Simulation summary

* tetragonal Nb4TaMo3 (space group P4/mmm, tetragonal): N12 volume per atom 16.7 Å³ per atom
* Pb3HgSe2Te2 (space group P3m1): rev-vdW-DF2 volume per atom 41.1 Å³ per atom
* tetragonal Na2RbPS4 (space group I-42m, tetragonal): SOGGA volume per atom 25.2 Å³ per atom
* orthorhombic Li2PbSe3 (space group Imm2, orthorhombic): HSE06 hybrid DFT volume per atom 26.5 Å³ per atom
* orthorhombic RhPt5 (space group Cmmm, orthorhombic), biaxially strained by -3% in the (010) plane: HSE06 hybrid DFT volume per atom 14.5 Å³ per atom
* monoclinic Ta5Au (space group C2/m, monoclinic): PET-OMat-S (machine-learned potential) volume per atom 18.1 Å³ per atom
* monoclinic Na2ScSbTe4 (space group P2/m, monoclinic): MACE-MPA-0 (machine-learned potential) volume per atom 30.9 Å³ per atom
* tetragonal HfTi3 (space group P4/mmm, tetragonal): r2SCAN+SOC volume per atom 18.6 Å³ per atom
* rhombohedral CdNiC2O6 (space group R-3, rhombohedral), biaxially strained by +1% in the (0001) plane: r2SCAN meta-GGA volume per atom 10.2 Å³ per atom
* CuAl2-type Ta2Ni (space group I4/mcm), +3% biaxial strain in the (001) plane: EAM (force field) volume per atom 15.8 Å³ per atom; vs measured: unstrained Ta2Ni (I4/mcm): volume = 15.69 Å³/atom (diffraction)
* antiperovskite Sr3NSb: HSE06 hybrid DFT volume per atom 27.9 Å³ per atom
* Te2Se (space group P63mc), +3% uniaxial strain along [1-100]: HSE06+D3 volume per atom 30.2 Å³ per atom